First-principles data

Crystal & Symmetry & observed & Theory & Shear modulus of elasticity [GPa] & Young's modulus [GPa] \\
\hline
tetragonal ZnCdMg2Se4 & I-42m & - & r2SCAN+rVV10 & 19 & 50 \\
orthorhombic InScS3 & Cmc21 & - & r²SCAN & 16 & 40 \\
ferropseudobrookite (Ti2FeO5) & - & - & r²SCAN & 62 & 168 \\
LiIrB & Fddd & - & r²SCAN & 75 & 196 \\
Ga4SnSb2Te & I-42m & - & r²SCAN & 30 & 75 \\
monoclinic RhMn4S8 & C2/m & - & r²SCAN & 39 & 97 \\
zinc-blende BiGa & - & - & r2SCAN+rVV10 & 24 & 62 \\
tetragonal Mn4TbSi2 & P42/mnm & - & r²SCAN & 66 & 156 \\
rhombohedral Ni7Fe2Ho3 & R-3m & - & r²SCAN & 64 & 165 \\
MnSn2O6 & P42/mnm & - & r2SCAN+U+rVV10 & 106 & 274 \\
ZnMn3N antiperovskite & - & - & r²SCAN & 79 & 197 \\
BaCu2SnSe4 & Ama2 & - & GGA-PBEsol & 22 & 55 \\
gurimite (V2Ba3O8) & - & - & r2SCAN+U & 35 & 92 \\
PaCo3 & Pm-3m & - & r²SCAN & 72 & 192 \\
monoclinic V5Te8 & C2/m & - & r²SCAN & 32 & 79 \\
orthorhombic Cd4HgS5 & Cmc21 & - & r²SCAN & 16 & 45 \\
hexagonal InAcSr & P63/mmc & - & r²SCAN & 21 & 51 \\
orthorhombic YSrLiS3 & Pnma & - & r²SCAN & 33 & 82 \\
rhombohedral Cu3Pt2Lu & R3m & - & r2SCAN+rVV10 & 66 & 174 \\
WB26N27 & Cm & - & r2SCAN+rVV10 & 92 & 226 \\
CaCu6Si2 & P4/mmm & - & r²SCAN & 55 & 142 \\
orthorhombic SnLa2S5 & Pbam & - & GGA-PBEsol & 40 & 104 \\
zircon-type HfSiO4 & - & Young's modulus = 297 GPa (powder, nanoindentation) & r2SCAN+rVV10 & 116 & 299 \\
CrIrO4 & Cmmm & - & r2SCAN+U & 113 & 293 \\
rhombohedral GeMoO2 & R-3m & - & r²SCAN & 82 & 208 \\
rhombohedral ScAuO2 & R-3m & - & r²SCAN & 44 & 121 \\
orthorhombic Ta2Ba2O7 & Immm & - & r2SCAN+rVV10 & 76 & 190 \\
Sr3PbZr4(AsO4)8 & C2 & - & GGA-PBEsol & 31 & 75 \\
CuCrZrS4 & Imma & - & r²SCAN & 40 & 104 \\
orthorhombic Ti2HfO6 & Pbcn & - & r²SCAN & 78 & 205 \\
hexagonal TlHf2C & P63/mmc & - & r²SCAN & 93 & 228 \\
orthorhombic AlCdON & Pca21 & - & r²SCAN & 62 & 163 \\